Q: What does DFT (LDA) give for As substituting for O (As_{O}) (site 1 of 6) in triclinic Zn2BiVO6 (#2) (on 1 of 24 sublattice sites) (remark: doubtful: it includes the strain energy of another functional's geometry)?
A: The substitution energy E_sub is 6.53 eV.

Q: What does DFT-HSE06 give for an atomically thin sheet of hexagonal MoTe2 (molybdenum(IV) telluride) (#187) (thickness of 4 layers)?
A: The theoretical electronic band gap is 1.37 eV.
When MoTe2 (P63/mmc) is measured, the optical gap is 1.1 eV (nanostructure, 1 layer, absorption spectrum).

Q: What does DFT-PBEsol give for P substituting for vanadium (P_{V}) (site 1 of 3) in monoclinic V5S8 (pentavanadium octasulfide) (#12) (20% P-doped)?
A: The density of states within about 0.4 eV of the Fermi energy is 0.557 states/eV per atom, the near-E_F spin polarization is 0.51 %, the M_tot per cell is 0.159 μB and the largest local spin magnetic moment μ_spin is 0.039 μB.

Q: What does HSE12 give for the (10-11) face of AlB2-type yttrium diboride (t_film = 15.9 Å)?
A: The E_vac − E_F is 3.22 eV.

Q: What does SCAN+rVV10 give for neutral antisite Te on the Zn sublattice (Te_{Zn}) (site 2 of 3) in monoclinic Mg3Zn3S2Te4 (#8) (36-atom simulation cell, with respect to the elemental phases) (remark: doubtful: it includes the strain energy of another functional's geometry)?
A: The formation energy is 2.62 eV.

Q: What does TM give for cubic HfVMn4 (#216) (remark: doubtful)?
A: The density of states within about 0.4 eV of the Fermi energy is 1.293 states/eV per atom, the near-E_F spin polarization is 14.00 % and the largest local spin magnetic moment μ_spin is 0.871 μB.

Task: estimate the DFT-r2SCAN result for S substituting for N (S_{N}) in orthorhombic Zr4RuN2 (#63) (on 1 of 8 sublattice sites).
Answer: substitution energy E_sub 0.88 eV

Q: What does MS-B86bl give for tetragonal TiIrAl5 (#123)?
A: The density of states within about 0.4 eV of the Fermi energy is 0.414 states/eV per atom.

Q: What does SG4 give for the (110) face of cubic InNiSb (#216) (t_film = 6.6 Å)?
A: The E_vac − E_F is 4.41 eV.

Q: What does MACE-MPA-0 (machine-learned potential) give for Cd substituting for Ge (Cd_{Ge}) (site 2 of 3) in calcium metagermanate wollastonite (#2) (on 1 of 6 sublattice sites)?
A: The substitution energy E_sub is 5.98 eV.

Task: estimate the r2SCAN+SOC result for the (100) face of tetragonal Ti2Pt (#139) (t_film = 6.3 Å).
Answer: E_vac − E_F 3.61 eV

Task: estimate the r2SCAN+D3(BJ) result for Br substituting for S in MgZn3STe3 (Amm2) (1 in 4).
Answer: substitution energy E_sub 0.97 eV